DFT results

| compound | symmetry | system | theory | remark | result | measured |
|---|---|---|---|---|---|---|
| orthorhombic Nb$_{2}$Ag | No. 69 | - | r2SCAN | - | volume per atom 17.6 A^3/atom | - |
| rhombohedral LaFe$_{2}$Si | No. 166 | - | PBEsol+SOC | - | average DOS within approximately ±0.2 eV of the Fermi level 0.713 states/eV per atom; maximum local spin moment 1.522 μ_B; magnitude of the largest atomic orbital magnetic moment 0.027 μ_B | - |
| hexagonal K$_{2}$TiH$_{6}$ | No. 189 | - | HLE16 | - | relative permittivity ε$_{r}$ (electronic contribution, averaged over directions) 3.939; n$_{avg}$ (long-wavelength limit, mean over directions) 1.985; double refraction (n$_{e}$ − n$_{o}$) 0.486 | - |
| VNb | Fd-3m | on the lattice of TaNb | HSE06 | doubtful | maximum local spin moment 2.266 μ_B | - |
| tetragonal SrTaNO$_{2}$ | No. 99 | - | LDA | - | calculated smallest valence-to-conduction band gap at the same k-point 1.236 eV | SrTaNO2 (alloy, I4/mcm): band gap 2.11 eV |
| zinc-blende CdTe | F-43m | -1% biaxial strain in the (111) plane | LC-ωPBE | - | calculated smallest valence-to-conduction band gap at the same k-point 6.038 eV | unstrained CdTe (F-43m): band gap 1.5 eV (bulk) |
| tetragonal BeZnTe$_{2}$ | No. 115 | -0.8% strain applied along the [110] axis | PET-OMat-S (machine-learned potential) | - | average κ$_{L}$ at 300 K 17.51 W/m-K; lattice thermal conductivity perpendicular to the c axis at 300 K 18.62 W/m-K; κ$_{L}$,c(300 K) 15.28 W/m-K; directionally averaged lattice thermal conductivity at 300 K without isotope scattering 18.99 W/m-K | - |
| VPt3 | Pm-3m | - | CHGNet 0.3.0 (machine-learned potential) | - | wavenumber of the lowest-lying optical phonon at the Brillouin zone centre (negative if imaginary) 52.31 cm^-1 | - |
| Mg3Y3PtSi2 | P-62m | - | PBEsol | - | G$_{Hill}$ 55.31 GPa; Hill-averaged Young's modulus 135.5 GPa; single-crystal elastic constant C11 142.1 GPa; single-crystal elastic constant C12 40.15 GPa; single-crystal elastic constant C13 60.07 GPa; single-crystal elastic constant C33 133.3 GPa | - |
| rhombohedral LiMgSeI | No. 160 | - | PBEsol | - | conduction-band effective mass 0.23 mₑ | - |
| trigonal Cd$_{5}$HgSe$_{6}$ | No. 156 | - | PBEsol | doubtful: the gap is so narrow that the bands may be crossed or inverted | calculated E$_{g}$ 0.13 eV | - |
| orthorhombic Cs$_{2}$InGaH$_{4}$ | No. 38 | - | LDA | - | directionally averaged hole effective mass (harmonic mean) 0.229 mₑ | - |
| Ac2SH4 | R-3m | - | TM | - | calculated smallest valence-to-conduction band gap at the same k-point 2.773 eV | - |
| MoPt2S6 | C2/m | - | optB88-vdW | - | average DOS within approximately ±0.2 eV of the Fermi level 0.316 states/eV per atom; spin polarization near the Fermi level 62.99 %; maximum local spin moment 1.331 μ_B | - |
| rhombohedral CaZnPH | No. 166 | - | B3PW91 | - | calculated smallest valence-to-conduction band gap at the same k-point 3.398 eV | - |
| monoclinic BiSbSTeSe | No. 8 | +1% isotropic strain within the (100) plane | PET-OMat-S+D3(BJ) (machine-learned potential) | - | strain energy per atom 1.124 meV per atom; average in-plane stress (tensile positive) 0.620 GPa | - |